Simulation summary

HSE06 run on monoclinic ordered Sn₀.₂Ge₀.₈S₀.₄Te₀.₆ in Cm finished: calculated band gap = 0.50 eV
OFR2 run on tetragonal PdAu₆Sn in I4/mmm finished: formation energy = -0.10 eV per atom
vdW-DF-cx run on tetragonal ordered Sr₀.₂₅Ca₀.₇₅Mg in P4/mmm finished: formation energy = -0.11 eV per atom
r²SCAN run on tetragonal Cr₂PtPdNi₂ in P4/mmm (remark: not the ground state; doubtful) finished: volume = 12.3 Å³ per atom
PET-OMat-S (machine-learned potential) run on hexagonal CsEuTe₂ in P6₃/mmc, -2.4% uniaxial strain along [0001] finished: volume = 42.9 Å³ per atom
PET-OMat-S (machine-learned potential) run on MgPb2ZnTe4 in I-4 finished: lowest optical phonon at the zone centre (negative if imaginary) = 27.91 cm⁻¹
PBEsol run on Si in Pm-3m, +2.25% biaxial strain in the (001) plane (remark: doubtful: the k-mesh, or the interpolation on it, may be too coarse) finished: volume = 16.6 Å³ per atom; vs measured: unstrained Si (Fd-3m): volume = 20.02 Å³/atom (300 K, diffraction)
PET-OMat-S (machine-learned potential) run on tetragonal ZrTl₂Ga in I4/mmm (remark: without LO-TO splitting) finished: highest zone-center phonon = 153 cm⁻¹
HSE06 run on trigonal TiCo₂Si₆ in P3̄m1 finished: calculated band gap = 0.00 eV
GAM run on tetragonal MgPd₅In₂ in I4/mmm finished: density of states within about 0.2 eV of the Fermi level = 0.411 states/eV per atom
PBEsol run on Hg3PI3 in Pm finished: volume = 35.2 Å³ per atom
r²SCAN run on monoclinic Ca₂CuGe₂ in C2/m finished: volume = 21.3 Å³ per atom